Computed values

With GGA-PBEsol, we obtain for Mn3Co8Si5 (space group Pm-3m) a mean current spin polarization ⟨P⟩ (e-ph scattering only) of 100 %, a maximum current spin polarization in any direction (electron–phonon scattering only) of 100 %, a magnitude of the mean phonon-limited current spin polarization of 100 % and a phonon contribution to the resistivity at T = 300 K along the best-conducting axis of 16.73 micro-ohm cm.

Calculations on Hf3VB8 (space group P6/mmm) (spin-orbit: if heavy) with the Boltzmann equation for a metal (r2SCAN, scaled by Ziman's formula, with PBEsol's spin-orbit correction) yield a phonon-limited resistivity at 77 K from the Ziman formula (r2SCAN, including any spin-orbit correction) of 1.00 micro-ohm cm.

Calculations on Sc2SbTe (space group P63/mmc) (spin-orbit: if heavy) with Ziman's formula (on r2SCAN's electron-phonon coupling, with PBEsol's spin-orbit correction) yield a (1/ρ)(dρ/dT) of the phonon-limited resistivity at 300 K in r2SCAN with any SOC correction of 0.367 % per K.

With r²SCAN, we obtain for the (100) facet of Pd3Zn2 (space group Cmmm) a γ_surf of 1.52 J m⁻².

Calculations on Sr7Sn2Bi2 (space group R-3m) with r²SCAN yield a K0 of 27 GPa.

With r2SCAN+rVV10, we obtain for HgSn6 (space group Cmcm) (remark: with spin-orbit coupling) a formation energy ΔEcp relative to the most competing phases of 62 meV atom⁻¹.

With r2SCAN+rVV10, we obtain for PbGe2Te3 (space group P3m1) a shear modulus μ of 22 GPa and a Young's modulus of 55 GPa.

As measured, YPtSb (F-43m) has a hole mobility of 300 cm²/(V s) (350 K, Hall mobility, Hall effect). Calculations on half-Heusler YPtSb (temperature: 300, bands: hse06, carriers: holes, doping: 19) with AMSET without the carriers' screening of phonons (r2SCAN's bands fitted to HSE06's, with spin-orbit coupling) yield a hole mobility at 300 K (AMSET) of 1617 cm²/(V s), an AMSET hole mobility along the second-best axis at 300 K of 1617 cm²/(V s), a polar optical phonon (POP) fraction of intrinsic hole scattering at 300 K of 85 %, a polar optical phonon scattering rate of holes in the pure crystal at 300 K of 4.4 per ps, a hole mobility at p = 10¹⁹ cm⁻³ and 300 K (AMSET) of 610 cm²/(V s) and a p-type conductivity at p = 10¹⁹ cm⁻³ and 300 K (AMSET) of 978 S/cm.

With r²SCAN, we obtain for the (0001) facet of Sc2O2Te (space group P-3m1) an E_vac − EF of 4.94 eV.

With r²SCAN, we obtain for SrNiH3 (space group P63/mmc) a K0 of 77 GPa.

Experiment gives CdTiO3 (perovskite, Pnma) a bulk modulus of 212 GPa (adiabatic aggregate value). With r²SCAN, we obtain for CdTiO3 (space group R3c) a K0 of 150 GPa.

With r²SCAN, we obtain for BeH2 (space group P4_12_12) a lattice contribution to the thermal conductivity along a at 300 K (Boltzmann transport, r2SCAN functional) of 13.11 W m-1 K-1, a κ_lat,b (300 K, BTE, r2SCAN) of 13.11 W m-1 K-1, a lattice contribution to the c-axis thermal conductivity at 300 K from Boltzmann transport theory at the r2SCAN level of 16.79 W m-1 K-1, a thermal-conductivity-weighted median phonon mean free path at 300 K from r2SCAN BTE calculations of 32.9 nm, a r2SCAN-BTE orientationally averaged lattice thermal conductivity at 300 K in the isotopically pure limit of 14.34 W m-1 K-1 and a relative weight of four-phonon processes in the scattering of heat-conducting phonons at 300 K (r2SCAN Boltzmann transport) of 33.8 %.

With G₀W₀@r2SCAN, we obtain for Mg13ZnSe14 (space group P3m1) (gap: G0W0, wavelength: 589, thickness: 500) a calculated G0W0 band gap to which the spectrum is shifted of 1.81 eV and a calculated fundamental band gap from G₀W₀ of 1.81 eV.

With r²SCAN, we obtain for ZnSb2 (space group P4_12_12) (temperature: 300) a lattice contribution to the c-axis thermal conductivity at 300 K from Boltzmann transport theory at the r2SCAN level of 5.20 W m-1 K-1.

Calculations on spinel MnSc2S4 with r2SCAN, quasi-harmonic to first order yield a r²SCAN orientation-averaged coefficient of linear thermal expansion at 300 K of 7.6 ppm/°C, a mean αL (r²SCAN, 300–1000 K) of 8.3 ppm/°C, a mode-averaged Grüneisen parameter at 300 K calculated with the r²SCAN functional of 0.98 and a thermal pressure coefficient αK_T at 300 K calculated with r²SCAN of 1.71 MPa/K.

Calculations on LaInP2S6 (space group P2_1) with r²SCAN yield a ΔEf of -0.95 eV per atom.